KLaZr2O6 (Amm2) by DFT-PBE => computed E_g (direct) 3.591 eV
ordered WS0.75Se1.25 (P3m1), under uniaxial strain of +2.25% in the [0001] direction by GFN1-xTB (tight binding) => computed E_g (direct) 1.591 eV
chalcopyrite magnesium silicon phosphide, under uniaxial strain of -0.8% in the [001] direction by SCAN => computed E_g (direct) 1.574 eV; vs expt.: unstrained MgSiP2 (chalcopyrite, I-42d): band gap = 2.34 eV (UV-vis-NIR transmittance)
HfGeO4 (I41/a), at 10 GPa by PBE0@PBE => computed E_g (direct) 7.403 eV
coccinite (mercuric iodide) by LDA (VWN) => computed E_g (direct) 0.958 eV; vs expt.: band gap = 2.13 eV (tetragonal, 298 K)
CdZn2S2Se (I-4m2), under uniaxial strain of +2% in the [100] direction by DFT-HSE06 => computed E_g (direct) 2.444 eV
LaCuOSe (P4/nmm), on the lattice of LaCuOS by DFT-PBEsol => computed E_g (direct) 1.334 eV; vs expt.: unstrained LaCuOSe (ZrCuSiAs type, P4/nmm): band gap = 2.8 eV
ordered Hf0.75Zr0.25O2 (P-4m2) by DFT (LDA) => computed E_g (direct) 4.263 eV
BaPbSn2O6 (P4/mmm) by PW91 => computed E_g (direct) 1.404 eV
indium phosphate (I4_1/amd) by AM05 => computed E_g (direct) 3.135 eV
SiGe5P8 (Cc) by HSE06@PBE => computed E_g (direct) 0.423 eV
LiC (Immm) by GW (G0W0 from PBE) => computed E_g (direct) 5.680 eV
Ba2TiSnO6 (P4/mmm) by DFT-HSE06 => computed E_g (direct) 4.426 eV
BaAl2HfO6 (P4/mmm) by DFT-HSE06 => computed E_g (direct) 3.989 eV
KLiSnN2 (P-4m2), -0.5% isotropic strain within the (100) plane by HSE06@PBE => computed E_g (direct) 1.724 eV
1T-tin diselenide (P-3m1) by rev-vdW-DF2 => computed E_g (direct) 0.696 eV; vs expt.: smallest direct gap = 1.62 eV (CdI2 type, single crystal, 300 K, forbidden direct transitions, optical absorption edge)
Hg2ZnS3 (C2) by HSE06@PBE => computed E_g (direct) 2.500 eV
GeS, sheet by HSE06@PBE => computed E_g (direct) 2.057 eV
BC2N (Pmm2), -1.5% isotropic strain within the (100) plane by GW (G0W0 from PBE) => computed E_g (direct) 3.332 eV
w-BN (P63mc) by DFT-HSE06 => computed E_g (direct) 9.888 eV; vs expt.: BN (hexagonal (layered), P63/mmc): smallest direct gap = 6.42 eV (film, 300 K, photocurrent excitation spectroscopy)
barium sulfate (Cmcm) by DFT (LDA) => computed E_g (direct) 5.733 eV
Mo2SSe3 (P3m1) by PBE0 => computed E_g (direct) 2.373 eV
BaAl2ZrO6 (I-42m) by HSE06@PBE => computed E_g (direct) 4.749 eV
GaB3N2As2 (Pmm2), in the unit cell of GaB3N2P2 by HSE03 => computed E_g (direct) 1.559 eV